DFT results

As measured, AgAlSe2 (I-42d) has a volume of 23.83 Å³/atom (diffraction). AgAlSe2 (P3m1) was studied in PET-OMat-S (machine-learned potential), where its cell volume per atom equals 22.0 Å^3/atom. As2Se2IBr (Pm) was studied in DFT-LDA, where its cell volume per atom equals 26.9 Å^3/atom. Ga3AlAs4 (R3m) was studied in r²SCAN, where its cell volume per atom equals 22.8 Å^3/atom. Within B3PW91, Li<sub>2</sub>MgGeSe<sub>2</sub>S<sub>2</sub> (C2) is found to have a cell volume per atom of 22.8 Å^3/atom. SiHF<sub>3</sub> (trifluorosilane) (Cmc2<sub>1</sub>) (at 4.5 GPa) was studied in SevenNet-0+D3(BJ) (machine-learned potential), where its cell volume per atom equals 10.3 Å^3/atom. Within GGA-PBEsol, AgSn<sub>3</sub> (P4/mmm) is found to have a cell volume per atom of 23.9 Å^3/atom. Ba2HfZrAu4Ga4 (Imm2) was studied in SevenNet-l3i5 (machine-learned potential), where its cell volume per atom equals 23.8 Å^3/atom. AuAlS<sub>2</sub> (R-3m) was studied in HSE, where its cell volume per atom equals 19.4 Å^3/atom. Within HSE03, WRu<sub>3</sub> (Pm-3m) is found to have a cell volume per atom of 13.9 Å^3/atom. 1T-hafnium disulfide (at 4.5 GPa) was studied in r2SCAN+D3(BJ), where its cell volume per atom equals 20.2 Å^3/atom. Within PET-OMat-S (machine-learned potential), SnSiO<sub>4</sub> (I-4) (-2.4% uniaxial strain along [100]) is found to have a cell volume per atom of 18.1 Å^3/atom. Within MACE-MPA-0 (machine-learned potential), Sn2Pb3Se2Te3 (R3m) (-0.8% uniaxial strain along [1-100]) is found to have a cell volume per atom of 32.2 Å^3/atom.